First-principles data

| compound | symmetry | case | theory | remark | result | lab value |
|---|---|---|---|---|---|---|
| InGaAl2N4 | Pm | - | DFT-PBE | - | calculated maximum gap around the Fermi energy 1.709 eV; calculated E_LUMO − E_HOMO 1.709 eV | - |
| Al3AsSb2 | P3m1, trigonal | Si substituting for Sb (SiSb) (site 1 of 4), 1 of 12 replaced | PBE0 | doubtful: differences from other cells or methods may come from unequal k-meshes, smearings or other settings | calculated maximum gap around the Fermi energy 0.919 eV | - |
| Cl4K2Pd | P4/mmm, tetragonal | neutral Cl monovacancy (VCl), cell size N_atoms = 28 | HSE06@PBE | doubtful | calculated maximum gap around the Fermi energy 1.845 eV | undoped Cl4K2Pd (P4/mmm): optical gap 1.83 eV (single crystal, 8 K, optical absorption) |
| rocksalt PbTe | - | neutral Te monovacancy (VTe), cell size N_atoms = 32 | DFT (r2SCAN) | - | calculated maximum gap around the Fermi energy 0.506 eV; calculated E_LUMO − E_HOMO 0.506 eV | undoped PbTe (Fm-3m): band gap 0.29 eV (bulk) |
| rhombohedral BaO3Ti | - | vanadium substituting for Ti, 1 of 7 replaced | AM05 | - | calculated maximum gap around the Fermi energy 1.693 eV; calculated E_LUMO − E_HOMO 0.000 eV | undoped BaO3Ti (tetragonal, P4mm): band gap 3.2 eV |
| AlGaO4Zn | R3m, rhombohedral | neutral O monovacancy (VO) (next to 1 Ga and 3 Zn), cell size N_atoms = 28 | DFT-PBEsol | - | calculated maximum gap around the Fermi energy 1.478 eV; calculated E_LUMO − E_HOMO 1.478 eV | - |
| Sb2Se3 | - | I substituting for Se (ISe) (site 1 of 3) in a sheet, doped with 5.56% iodine | WC | - | calculated maximum gap around the Fermi energy 0.446 eV; calculated E_LUMO − E_HOMO 0.180 eV | - |
| GeSc2Sb2Te7 | P3m1 | I substituting for Te (site 3 of 7), 1 in 21 | rVV10 | - | calculated maximum gap around the Fermi energy 0.589 eV; calculated E_LUMO − E_HOMO 0.000 eV | - |
| W2SSe3 | P3m1 | V substituting for W (next to 3 S and 3 Se), 1 in 8 | r2SCAN+D3(BJ) | - | calculated maximum gap around the Fermi energy 0.757 eV; calculated E_LUMO − E_HOMO 0.000 eV | - |
| AgCaO4P | Cmcm, orthorhombic | Cd substituting for Ag (CdAg), 1 of 4 replaced | DFT-PBEsol | - | calculated maximum gap around the Fermi energy 1.315 eV; calculated E_LUMO − E_HOMO 0.000 eV | - |
| S3SeSnZr | P3m1, trigonal | neutral S-on-Se antisite defect (SSe), cell size N_atoms = 24 | PBE+D3(BJ) | - | calculated maximum gap around the Fermi energy 0.584 eV; calculated E_LUMO − E_HOMO 0.584 eV | - |
| ordered Ge0.25Si0.75O2 | P2/m, monoclinic | - | PBE+D2 | - | calculated maximum gap around the Fermi energy 3.561 eV; calculated E_LUMO − E_HOMO 3.561 eV | - |
| 2H-Si0.5Ge0.5 | - | Bi substituting for Ge (BiGe), 1 of 24 replaced | GFN1-xTB (tight binding) | - | calculated maximum gap around the Fermi energy 0.402 eV; calculated E_LUMO − E_HOMO 0.000 eV | Si0.5Ge0.5 (alloy, amorphous): optical gap 1.45 eV (film, hydrogenated a-Si,Ge:H, about 50 at.% Ge, glow discharge, Tauc plot) |
| CsLiSO4 | P63 | Ba substituting for Cs, 1 in 4 | DFT-PBE | - | calculated maximum gap around the Fermi energy 3.726 eV; calculated E_LUMO − E_HOMO 0.198 eV | - |
| HgZnSeSO8 | Pm | F substituting for O (site 2 of 6), 1 in 16 | revPBE | - | calculated maximum gap around the Fermi energy 1.668 eV; calculated E_LUMO − E_HOMO 0.000 eV | - |
| NbO5Ta | Pmc2_1, orthorhombic | Hf substituting for Ta (HfTa), 1 of 4 replaced | DFT (LDA) | - | calculated maximum gap around the Fermi energy 2.712 eV; calculated E_LUMO − E_HOMO 0.000 eV | - |
| GeBi2Te4 | R3m | I substituting for Te (next to 3 Bi), 1 in 16 | r2SCAN+rVV10 | - | calculated maximum gap around the Fermi energy 0.338 eV; calculated E_LUMO − E_HOMO 0.000 eV | undoped GeBi2Te4 (R-3m): band gap 0.18 eV |
| MnO | R-3m, rhombohedral | - | hybrid DFT (HSE06) | - | calculated maximum gap around the Fermi energy 2.949 eV; calculated E_LUMO − E_HOMO 2.949 eV; maximum local spin moment 4.519 Bohr magnetons | ordered moment 4.7 μB (NaCl type, rhombohedrally distorted, for Mn); MnO (Fm-3m): band gap 3.6 eV |
| CaPbS2 | R-3m, rhombohedral | - | DFT (LDA) | - | calculated maximum gap around the Fermi energy 1.672 eV; calculated E_LUMO − E_HOMO 1.672 eV | - |
| MoSeTe3W | P3m1, trigonal | - | DFT (LDA) | - | calculated maximum gap around the Fermi energy 0.622 eV; calculated E_LUMO − E_HOMO 0.622 eV | - |
| Bi2Al4O9 | Pbam | neutral O vacancy (site 3 of 4), 30-atom cell | HSE06@PBE | - | calculated maximum gap around the Fermi energy 2.269 eV; calculated E_LUMO − E_HOMO 2.269 eV | - |
| ScSb3Se2Te4 | Cm | - | hybrid DFT (HSE06) | - | calculated maximum gap around the Fermi energy 0.572 eV; calculated E_LUMO − E_HOMO 0.572 eV | - |
| BiI6La | - | two-dimensional (2D) nanosheet | DFT-PBE | - | calculated maximum gap around the Fermi energy 3.049 eV; calculated E_LUMO − E_HOMO 3.049 eV | - |
| ordered Hf0.25Ti0.75O2 | Amm2, orthorhombic | F substituting for O (FO) (site 5 of 6), doped with 12.5% fluorine | HSEsol | - | calculated maximum gap around the Fermi energy 3.108 eV; calculated E_LUMO − E_HOMO 0.495 eV; net spin magnetic moment per cell 1 Bohr magnetons; maximum local spin moment 0.450 Bohr magnetons | - |